crystal; space group; system; observed; functional; result
WSnO4; Cmmm; -; -; PBEsol; "ρ_calc 8.456 g cm⁻³; nearest-neighbor distance averaged over all atoms 2.007 Å; cell length a 6.803 Å; b 7.015 Å; c lattice constant 3.017 Å; avg. NN distance at the W site (6 neighbors) 2.021 Å"
CaTi2S4; Imma; -; -; PBEsol; "ρ_calc 3.031 g cm⁻³; nearest-neighbor distance averaged over all atoms 2.389 Å; cell length a 7.200 Å; b 7.555 Å; c lattice constant 10.64 Å; shortest interatomic distance involving Ti 2.265 Å"
Cu2AgIn; F-43m; -; -; PBEsol; "ρ_calc 9.575 g cm⁻³; nearest-neighbor distance averaged over all atoms 2.701 Å; cell length a 6.237 Å; avg. NN distance at the Cu site (8 neighbors) 2.701 Å"
Sr2GaVO6; Fm-3m; -; -; PBEsol; "ρ_calc 5.740 g cm⁻³; nearest-neighbor distance averaged over all atoms 2.051 Å; cell length a 7.683 Å; avg. NN distance at the V site (6 neighbors) 1.873 Å"
AgBaLaTeO6; F-43m; -; -; r2SCAN; "ρ_calc 6.905 g cm⁻³; nearest-neighbor distance averaged over all atoms 2.161 Å; cell length a 8.361 Å; avg. NN distance at the Ag site (6 neighbors) 2.263 Å"
Ag; Fm-3m; -; density 10.5 g/cm³ (cubic close-packed), a = 4.086 Å (99.999% purity); PBEsol; "ρ_calc 10.76 g cm⁻³; cell length a 4.053 Å"
MgSc; Pm-3m; -; a = 3.594 Å (CsCl type, in two-phase alloy with 31.7 at.% Sc); LDA; "ρ_calc 2.662 g cm⁻³; nearest-neighbor distance averaged over all atoms 3.039 Å; cell length a 3.509 Å; avg. NN distance at the Sc site (8 neighbors) 3.039 Å"
yttrium dialuminide; Fd-3m; +1% biaxial strain parallel to (001); unstrained YAl2 (Fd-3m): density 3.933 g/cm³ (X-ray density); PBEsol; "ρ_calc 3.924 g cm⁻³; nearest-neighbor distance averaged over all atoms 2.924 Å; minimum first-shell coordination distance d_min of Al 2.769 Å; maximum first-shell bond length around aluminum 2.788 Å; perpendicular strain ε_⊥ along the (001) normal -0.379 %"
chromium(II) selenide; P6_3/mmc; -; density 6.1 g/cm³ (hexagonal, 298 K), a = 3.684, c = 6.019 Å (NiAs type); PBEsol; "ρ_calc 6.709 g cm⁻³; nearest-neighbor distance averaged over all atoms 2.531 Å; cell length a 3.569 Å; c lattice constant 5.879 Å; avg. NN distance at the Cr site (6 neighbors) 2.531 Å"
SbNbH8; C2/m; -; -; PBE+D3(BJ); "ρ_calc 4.901 g cm⁻³; nearest-neighbor distance averaged over all atoms 1.741 Å; cell length a 6.106 Å; b 3.711 Å; c lattice constant 7.051 Å; ∠(a, c) of the conventional cell 109.2 °"
ScTaB4; Pmmm; -; -; PBE; "ρ_calc 7.905 g cm⁻³; nearest-neighbor distance averaged over all atoms 2.013 Å; cell length a 3.096 Å; b 3.394 Å; c lattice constant 5.380 Å; avg. NN distance at the Ta site (12 neighbors) 2.464 Å"
Ga2NAs; P-4m2; -; -; PBE; "ρ_calc 5.534 g cm⁻³; nearest-neighbor distance averaged over all atoms 2.166 Å; cell length a 3.642 Å; c lattice constant 5.165 Å; avg. NN distance at the Ga site (2 neighbors) 2.089 Å"
In2Al2PBi3; Pmm2; -; -; PBEsol; "ρ_calc 6.236 g cm⁻³; nearest-neighbor distance averaged over all atoms 2.620 Å; cell length a 4.472 Å; b 8.916 Å; c lattice constant 6.289 Å; avg. NN distance at the Bi site (4 neighbors) 2.814 Å"
Fe2ZrSi2; I4/mmm; -; -; PBEsol; "ρ_calc 6.410 g cm⁻³; nearest-neighbor distance averaged over all atoms 2.359 Å; cell length a 3.807 Å; c lattice constant 9.261 Å; avg. NN distance at the Fe site (4 neighbors) 2.213 Å"
ordered Zr0.75Hf0.25O2; C2/c; -; -; PBEsol; "ρ_calc 7.282 g cm⁻³; nearest-neighbor distance averaged over all atoms 2.067 Å; cell length a 7.156 Å; b 20.66 Å; c lattice constant 5.060 Å; ∠(a, c) of the conventional cell 135.0 °"
B2 ScAl; -; -; a = 3.45 Å (CsCl type, 298 K); PBE; "ρ_calc 3.092 g cm⁻³; nearest-neighbor distance averaged over all atoms 2.928 Å; cell length a 3.381 Å; avg. NN distance at the Al site (8 neighbors) 2.928 Å"
Al2SiGeO7; Cm; -; -; r2SCAN; "ρ_calc 3.862 g cm⁻³; nearest-neighbor distance averaged over all atoms 1.699 Å; cell length a 6.333 Å; b 7.813 Å; c lattice constant 4.924 Å; ∠(a, c) of the conventional cell 109.7 °"
AgLi7O4; R-3m; -; -; PBE; "ρ_calc 2.377 g cm⁻³; nearest-neighbor distance averaged over all atoms 1.830 Å; cell length a 6.008 Å; c lattice constant 14.78 Å; avg. NN distance at the Li site (2 neighbors) 1.815 Å"
Fe3Al; Fm-3m; -; density 6.7 g/cm³, a = 5.792 Å (BiF3 type (D03)); PBE; "ρ_calc 6.835 g cm⁻³; nearest-neighbor distance averaged over all atoms 2.485 Å; cell length a 5.739 Å; avg. NN distance at the Fe site (8 neighbors) 2.485 Å"
Mg2AlNbO6; R3; ordered R3 structure with 77% unlike-atom pairs; -; PBE; "ρ_calc 4.224 g cm⁻³; nearest-neighbor distance averaged over all atoms 1.946 Å; cell length a 5.114 Å; c lattice constant 27.54 Å"
rutile HfO2; P42/mnm; -; HfO2 (phase not stated): density 10.2 g/cm³; r2SCAN; "ρ_calc 9.399 g cm⁻³; nearest-neighbor distance averaged over all atoms 2.078 Å; cell length a 4.816 Å; c lattice constant 3.206 Å; avg. NN distance at the Hf site (6 neighbors) 2.080 Å"
K2PdO2; Immm; -; density 4.44 g/cm³ (X-ray density, X-ray diffraction), a = 8.523, b = 6.089, c = 3.119 Å (X-ray diffraction, on the paper's own axes); PBEsol; "ρ_calc 4.261 g cm⁻³; nearest-neighbor distance averaged over all atoms 2.259 Å; cell length a 3.154 Å; b 5.263 Å; c lattice constant 10.17 Å; avg. NN distance at the K site (2 neighbors) 2.571 Å"
niobium iron antimonide half-Heusler; -; -; a = 5.949 Å (polycrystal, 95.1% dense, X-ray diffraction); PBE; "ρ_calc 8.495 g cm⁻³; nearest-neighbor distance averaged over all atoms 2.580 Å; cell length a 5.958 Å; avg. NN distance at the Fe site (8 neighbors) 2.580 Å"
WSbF; P-6m2; -; -; rev-vdW-DF2; "ρ_calc 9.982 g cm⁻³; nearest-neighbor distance averaged over all atoms 2.595 Å; cell length a 3.025 Å; c lattice constant 13.63 Å; avg. NN distance at the Sb site (9 neighbors) 2.968 Å"
ZrVN2; P-6m2; -; -; PBEsol; "ρ_calc 7.054 g cm⁻³; nearest-neighbor distance averaged over all atoms 2.126 Å; cell length a 2.949 Å; c lattice constant 5.317 Å; avg. NN distance at the V site (6 neighbors) 2.090 Å"
cobalt monogermanide; Pnma; -; CoGe (Ni3Sn4 type, C2/m): density 8.24 g/cm³ (pycnometric); PBEsol; "ρ_calc 8.572 g cm⁻³; nearest-neighbor distance averaged over all atoms 2.319 Å; cell length a 5.378 Å; b 3.134 Å; c lattice constant 6.049 Å; avg. NN distance at the Co site (10 neighbors) 2.555 Å"
GaSb3N4; P-43m; -; -; PBE; "ρ_calc 5.950 g cm⁻³; nearest-neighbor distance averaged over all atoms 2.137 Å; cell length a 5.156 Å; avg. NN distance at the Sb site (4 neighbors) 2.305 Å"
hexagonal tungsten bronze NaW3O9; P6/mmm; -; -; PBE; "ρ_calc 6.452 g cm⁻³; nearest-neighbor distance averaged over all atoms 1.988 Å; cell length a 7.453 Å; c lattice constant 3.844 Å; avg. NN distance at the Na site (12 neighbors) 3.219 Å"
Mn5Si3-type pentaniobium trisilicide; -; -; density 7.05 g/cm³ (hexagonal, stabilized by carbon, nitrogen and boron), a = 7.536, c = 5.248 Å (γ, Mn5Si3 type (D88)); PBEsol; "ρ_calc 7.146 g cm⁻³; nearest-neighbor distance averaged over all atoms 2.594 Å; cell length a 7.508 Å; c lattice constant 5.224 Å; mean first-shell distance at the Nb site 2.930 Å"
HfSnC2; P3m1; -; -; PBE; "ρ_calc 8.232 g cm⁻³; nearest-neighbor distance averaged over all atoms 2.185 Å; cell length a 3.602 Å; c lattice constant 17.30 Å; avg. NN distance at the Sn site (4 neighbors) 2.208 Å"
Fe3Mn4Pt; I4/mmm; -; -; LDA; "ρ_calc 11.50 g cm⁻³; nearest-neighbor distance averaged over all atoms 2.407 Å; cell length a 3.486 Å; c lattice constant 13.85 Å; avg. NN distance at the Mn site (13 neighbors) 2.522 Å"
WHfMo2S8; P-6m2; -; -; rev-vdW-DF2; "ρ_calc 5.977 g cm⁻³; nearest-neighbor distance averaged over all atoms 2.446 Å; cell length a 3.252 Å; c lattice constant 24.59 Å; avg. NN distance at the Hf site (6 neighbors) 2.494 Å"